Simulation summary

Ge₂Si (P3m1), As(Ge) (next to 3 Ge and 1 Si), 2.78% As doping, in-plane biaxial strain of +4.5%, (0001) orientation (pseudocubic {111}); GGA-PBE; calculated HOMO-LUMO gap 0.000 eV
GeSiO₄ (C222₁); LAK; calculated minimum direct band gap 5.082 eV
CoNiSi₄ (R3̄m), (112̄0) facet, slab thickness = 5.7 Å; GGA-PBEsol; specific surface energy 1.9 J/m2
Mo2STe3 (Imm2), Bi substituting for Te (site 3 of 3), 16.7% Bi; LDA; calculated HOMO-LUMO gap 0.000 eV
ScTiB₄ (Immm); PET-OMat-S (machine-learned potential); volume per atom 9 Å³ per atom
ZrMoN₂ (P6̄m2), (112̄0) facet, slab thickness = 8.8 Å; GGA-PBE; DOS within ~0.2 eV of E_F 0.499 states/eV per atom
InGa₅P₃As₃ (P31m); GGA-PBE; hole eff. mass (directional harmonic avg.) 0.110 m_e; G_Hill 40.92 GPa; aggregate Young's modulus Y (VRH) 101.5 GPa; highest Gamma-point phonon wavenumber of the calculated cell 332.1 cm⁻¹; ΔH_mix relative to In₂PAs (P3m1) and Ga₂PAs (P3m1) 15.72 meV/atom; Poisson's ratio ν_H in the Hill approximation 0.240
face-centered cubic palladium, (111) facet, slab thickness = 9.0 Å; GGA-PBEsol; WF 5.4 eV; vs lab value: work function 5.55 eV ((111) face)